AuAg₂K₃Cl₆ (C2/m) | HSE06 (remark: without LO-TO splitting) | top zone-centre optical mode: 337 1/cm
AgCu₂Pd (P4/mmm) | PBEsol | D(E) averaged from about 0.2 eV below to about 0.2 eV above E_F: 0.266 states/eV per atom | shear modulus (VRH average): 48.49 GPa | Hill Young's modulus E_H: 132.1 GPa | stiffness matrix element C11: 221.2 GPa | stiffness matrix element C12: 113.3 GPa | stiffness matrix element C13: 149.6 GPa
Zn₂GeTe₄ (I4̄2m) | HSE06 (remark: without LO-TO splitting) | top zone-centre optical mode: 234 1/cm
Mo₄TaNb (Cmmm), [100]–[001] shear strain: +4.5% | r2SCAN | min. optical phonon freq. at Γ (imag. as negative): 157.3 1/cm
Mg2GeSe4 (Fd-3m), at 3 GPa | PBEsol | mean atomic volume: 21.8 Å3/atom
KCsTe (R3̄m) | r2SCAN | electron effective mass m*: 0.33 m0
Ti3Cu2 (I4/mmm) | HSE06 | D(E) averaged from about 0.2 eV below to about 0.2 eV above E_F: 0.741 states/eV per atom
Co2Al2Si (P-3m1), +1% uniaxial strain along [0001] | HSE06 (remark: without LO-TO splitting) | top zone-centre optical mode: 391 1/cm
Ge₇Sn (Cm) | HSE06 | calculated VBM–CBM gap: 0.00 eV [observed: Ge7Sn (alloy, Fd-3m): band gap = 0.49 eV (film, 4 K, photoluminescence peak)]
IrLiS₂ (R3̄m) | PBEsol | min. optical phonon freq. at Γ (imag. as negative): 98.79 1/cm
Nb₂Li₂Se₃S (P3m1), uniaxially strained by +3% along [112̄0], zero transverse strain | r2SCAN | calculated smallest direct gap: 1.053 eV
AlRuTa₂N₂ (P4/nmm) | PBEsol | bulk modulus: 222 GPa
Zn₃Hf (Pm3̄m) | LDA (remark: without LO-TO splitting) | top zone-centre optical mode: 201 1/cm
Zr2ZnN (R-3m) | r2SCAN | formation enthalpy: -1.08 eV/atom
CoKTe₂ (R3m) | r2SCAN+rVV10 | mean atomic volume: 26.0 Å3/atom
ScHOSe (P2₁/m), constrained to the YHOSe lattice | HISS | calculated VBM–CBM gap: 2.92 eV
SnLi₂GeSe₃S (Cm), ε_biax = +0.8% in the (100) plane | PBEsol | min. optical phonon freq. at Γ (imag. as negative): 33.55 1/cm | orientationally averaged electronic relative permittivity ε_r,∞: 9.449 | n_∞ (orientational average): 3.074
Sn₂Ni₂CuAg₃ (Amm2) | PBEsol | D(E) averaged from about 0.2 eV below to about 0.2 eV above E_F: 0.466 states/eV per atom | shear modulus (VRH average): 35.93 GPa | Hill Young's modulus E_H: 98.48 GPa | Poisson's ratio (Hill): 0.370 | longitudinal wave speed c_L in a polycrystal: 4.199 km/s | aggregate shear-wave velocity V_S: 1.904 km/s
PbPdBaSi₂ (I4mm) | SevenNet-l3i5 (machine-learned potential) | stiffness matrix element C44: 19.41 GPa | Poisson's ratio (Hill): 0.350 | longitudinal wave speed c_L in a polycrystal: 3.427 km/s | aggregate shear-wave velocity V_S: 1.647 km/s | Debye temperature from elastic wave velocities: 191.9 K
NdTaSbO (P4/nmm) | PBEsol+SOC | D(E) averaged from about 0.2 eV below to about 0.2 eV above E_F: 2.186 states/eV per atom | largest atomic spin magnetic moment: 2.794 μ_B | highest atom-resolved orbital moment m_L in absolute value: 2.347 μ_B
Sn3Pb3Si2 (P3m1) | PBEsol | min. optical phonon freq. at Γ (imag. as negative): 17.82 1/cm
Ca4BiTe2Br (I4/mmm) | PBEsol | mean atomic volume: 31.0 Å3/atom
cubic BaF2 (Fm-3m), started as fluorite | PET-OMAD-S (machine-learned potential) | longitudinal wave speed c_L in a polycrystal: 4.320 km/s | aggregate shear-wave velocity V_S: 2.108 km/s | Debye temperature from elastic wave velocities: 262.1 K [observed: longitudinal speed of sound = 4.342 km/s (fluorite, 298 K, Hill average, pulse superposition), transverse speed of sound = 2.28 km/s (fluorite, polycrystal), Debye temperature = 283 K (cubic)]
CrB-type YGe (Cmcm) | LDA | mean atomic volume: 21.4 Å3/atom
TiO (P6̄2m), +4.5% (0001) biaxial strain, out-of-plane dimension fixed | rSCAN | D(E) averaged from about 0.2 eV below to about 0.2 eV above E_F: 0.144 states/eV per atom | strain energy E_s: 63.75 meV atom⁻¹ | average in-plane stress (tensile positive): 20.72 GPa
La6MnZnN2 (I4/mmm), +1.2% biaxial strain in the (110) plane | MACE-MPA-0 (machine-learned potential) | min. optical phonon freq. at Γ (imag. as negative): 43.25 1/cm
Mn2PtSn (F-43m) | r2SCAN (remark: not the ground state; without LO-TO splitting) | top zone-centre optical mode: 207 1/cm
Ga₅Ti₃ (Pmmm) | r2SCAN (remark: without LO-TO splitting) | top zone-centre optical mode: 310 1/cm
Pt₃NiTa₆ (Amm2), ε_biax = -1.5% in the (100) plane | PBEsol+DMFT | largest long-lived d-shell local moment in the paramagnetic state: 0.064 μ_B | largest unscreened (instantaneous) d-shell local moment: 1.030 μ_B | quasi-particle mass in units of the bare band mass: 1.043
MgLiKTe₂ (I4̄m2) | SCAN+rVV10 | electron effective mass m*: 0.23 m0
TiAg₂BaF₈ (P2/m), at 4 GPa | HISS | calculated smallest direct gap: 4.329 eV
AlZnAgSc (F4̄3m), +3% (001) biaxial strain, out-of-plane dimension fixed | r2SCAN | Fermi velocity averaged over the Fermi surface: 8.158 10⁵ m/s | strain energy E_s: 18.00 meV atom⁻¹ | average in-plane stress (tensile positive): 5.354 GPa